First-principles data

1. LiTaMoO6 [R3]: r2SCAN V/N 11.6 Å3/atom
2. AlLi<sub>3</sub>P<sub>2</sub> [#72]: DD-RSH-CAM calculated band gap 2.75 eV; vs experimental value: AlLi3P2 (Cmce): band gap 2.45 eV (powder, UV-Vis reflectance)
3. Al<sub>2</sub>Bi<sub>3</sub>Te<sub>3</sub>I<sub>2</sub>Br<sub>7</sub> [#8]: rev-vdW-DF2 enthalpy of formation -0.70 eV per atom
4. Cs<sub>2</sub>LuReC<sub>6</sub>N<sub>6</sub> [#225]: r2SCAN total magnetic moment per atom 0.00 μ_B/atom
5. VKO<sub>2</sub>F [#25]: r2SCAN density 3.31 g cm⁻³, ΔE vs. competing phases 104 meV/atom, cohesive energy E<sub>c</sub> 5.10 eV per atom
6. RhSc<sub>2</sub> [#139]: PBE enthalpy of formation -0.62 eV per atom
7. CaUF6 [Pmma]: HSE06 calculated band gap 3.44 eV
8. Na3Fe2O6 [C2/m]: r2SCAN (remark: the magnetic order is undecided) site magnetic moment (max.) 2.44 μ_B, saturation magnetic polarisation J<sub>s</sub> 0.00 T, energy of the lowest non-ferromagnetic order relative to the ferromagnetic state -44 meV per magnetic atom
9. ordered InSb<sub>0.25</sub>P<sub>0.75</sub> [#115]: r2SCAN density 5.01 g cm⁻³, ΔE vs. competing phases 33 meV/atom, cohesive energy E<sub>c</sub> 3.10 eV per atom
10. Hf<sub>2</sub>Ba<sub>3</sub>O<sub>7</sub> [#139]: HSE06+D3 total magnetic moment per atom 0.00 μ_B/atom
11. Fe<sub>2</sub>CuK<sub>3</sub>O<sub>5</sub> [#1]: r²SCAN+rVV10 site magnetic moment (max.) 3.52 μ_B, saturation magnetic polarisation J<sub>s</sub> 0.00 T, energy of the lowest non-ferromagnetic order relative to the ferromagnetic state -330 meV per magnetic atom
12. CoB (cobalt monoboride) [#63], without spin polarization: PBE V/N 7.8 Å3/atom; vs experimental value: CoB (Pnma): volume 7.86 Å³/atom (diffraction)
13. AlZnPt<sub>4</sub>Li<sub>2</sub> [#123]: r2SCAN calculated band gap 0.00 eV
14. Ga<sub>3</sub>ZnSm [#119]: r2SCAN (remark: 4f moments left out) total magnetic moment per atom 0.00 μ_B/atom
15. CrNa<sub>2</sub>F<sub>4</sub> [#14]: r²SCAN+rVV10 density 3.33 g cm⁻³, ΔE vs. competing phases 91 meV/atom, cohesive energy E<sub>c</sub> 4.25 eV per atom
16. NdOH [P21/m]: r2SCAN density 6.73 g cm⁻³
17. alpha-cesium fluorosulfite [#62]: r2SCAN density 3.40 g cm⁻³, ΔE vs. competing phases 53 meV/atom, cohesive energy E<sub>c</sub> 3.96 eV per atom
18. La3Al [Pm-3n]: r2SCAN enthalpy of formation -0.14 eV per atom
19. CuPtPdMg [#139]: r2SCAN density 11.31 g cm⁻³, ΔE vs. competing phases 4 meV/atom, cohesive energy E<sub>c</sub> 4.36 eV per atom, Fermi-level density of states 0.35 per eV per atom
20. Fe2PoO5 [P4/mmm]: r²SCAN+U enthalpy of formation -1.42 eV per atom
21. Ga<sub>3</sub>Ir<sub>3</sub>Nb<sub>3</sub>Li [#44]: r2SCAN V/N 16.6 Å3/atom
22. Co<sub>4</sub>BaRa<sub>3</sub>O<sub>12</sub> [#25]: r2SCAN (remark: the magnetic order is undecided) site magnetic moment (max.) 0.76 μ_B, saturation magnetic polarisation J<sub>s</sub> 0.17 T, magnitude of the spin polarisation P at the Fermi energy 100 %, energy of the lowest non-ferromagnetic order relative to the ferromagnetic state 3 meV per magnetic atom
23. Sc<sub>3</sub>CNF<sub>2</sub> [#11]: HSE06 calculated band gap 1.25 eV
24. Rb4SnO4 [P-1]: r²SCANh total magnetic moment per atom 0.00 μ_B/atom